CsCl-type GaCo was studied in PBEsol (remark: without LO-TO splitting), where its maximum zone-center phonon frequency (no LO-TO splitting) equals 245 cm⁻¹.
Within LDA, Sr4GeSe5 (#79) is found to have a computed minimum direct energy gap of 2.237 eV.
LiBeSb (lithium beryllium antimonide) (#216) was studied in PBEsol, where its mean atomic volume equals 17.8 Å3/atom. Measurements on LiBeSb (P63mc) find a volume of 16.78 Å³/atom (diffraction).
Within PBEsol, bismuth oxytelluride (#139) (remark: without LO-TO splitting) is found to have a maximum zone-center phonon frequency (no LO-TO splitting) of 395 cm⁻¹.
Within PBEsol, Sn2AlGeC3N (#6) is found to have a frequency of the highest optical mode at Γ in the computed cell of 715.5 cm⁻¹ and a mixing energy relative to AlSn3C3N and AlGe3C3N in the Pm structure of 1.828 meV/atom.
SnZr4C2As (#187) was studied in AM05 (remark: doubtful: the average over energy may be far from the value at the Fermi level itself, and can even change the other way), where its N(E) within ~0.2 eV of EF equals 0.292 states/eV per atom.
Within HSE12s, W2IrRh intermetallic (#139) is found to have a N(E) within ~0.2 eV of EF of 0.342 states/eV per atom and a mean magnitude of the group velocity on the Fermi surface of 9.080 10⁵ m/s.
Within HSE06, Ba2Sr2Ti2Te7Se (P1) (at 6 GPa) is found to have a computed energy band gap of 0.92 eV.
Within r2SCAN+D3(BJ), calcium titanium oxide (#161) is found to have a mean atomic volume of 11.2 Å3/atom. When CaTiO3 (Pnma) is measured, the volume is 11.17 Å³/atom (298 K, diffraction).
Within DD-r2SCANH, Mg3BeS4 (magnesium beryllium sulfide) (#166) is found to have a computed energy band gap of 3.87 eV.
Within PBEsol, ordered Mg0.5Zn0.5Se (#160) is found to have a mean atomic volume of 24.2 Å3/atom.
SrMn2Sb2 (strontium manganese antimonide) (#164) (under biaxial strain of +2% in the (0001) plane, other dimensions fixed) was studied in PBEsol (remark: not the ground state), where its lowest zone-center optical phonon frequency (negative if imaginary) equals -34.99 cm⁻¹.